Cu₃In₂AlO₆ (space group C2/m) by r²SCAN+rVV10 (remark: doubtful: it includes the strain energy of another functional's geometry) → heat of formation -1.6 eV per atom
TiTa₃C₃ (space group R3m) by LDA → heat of formation -0.7 eV per atom
HfTa₃C₄ (space group P-43m) by PET-MAD-S 1.6 (machine-learned potential) → heat of formation -0.3 eV per atom
PbHg₂Zn₃Se₆ (space group Cm) by PBE → heat of formation -0.5 eV per atom
2H-barium cobaltate by r²SCAN → heat of formation -2.1 eV per atom
NbCrGe (space group P-62m) by PBEsol → heat of formation -0.3 eV per atom
lithium metatantalate (space group Cmcm) by PBEsol → heat of formation -2.6 eV per atom; vs experimental value: LiTaO3 (hexagonal, R3c): formation enthalpy -1419.2 kJ/mol (298 K)
ordered Cd₀.₅Zn₀.₅Se₀.₅S₀.₅ (space group I2₁2₁2₁) by PET-OMat-S+D3(BJ) (machine-learned potential) → heat of formation -0.7 eV per atom
Y₂SiGeO₇ (space group Cm) by vdW-DF-cx (remark: doubtful: it includes the strain energy of another functional's geometry) → heat of formation -3.0 eV per atom
AlGaAs2 (space group P4/mmm) by PBE → heat of formation -0.1 eV per atom
Nb₂Se₃ (space group P2₁/m) by PBEsol (remark: doubtful: it includes the strain energy of another functional's geometry) → heat of formation -0.9 eV per atom
ordered Sn₀.₂₅Ge₀.₂₅Si₀.₅O₂ (space group P1) by RPBE+D3 → heat of formation -2.0 eV per atom
YRe2 (space group P63/mmc) by PBE → heat of formation -0.2 eV per atom; vs experimental value: formation enthalpy -32.45 kcal/mol (298 K)
Ta₃MoSe₅S₃, 2D slab by PET-OMat-S (machine-learned potential) → heat of formation -0.9 eV per atom
strontium metaplumbate (space group Imma) by AM05 → heat of formation -1.7 eV per atom; vs experimental value: SrPbO3 (Pnma): formation enthalpy -949.4 kJ/mol (powder, 298.15 K, isoperibol solution calorimetry in 6M HCl)
hexagonal ferrous telluride by PBEsol → heat of formation 0.0 eV per atom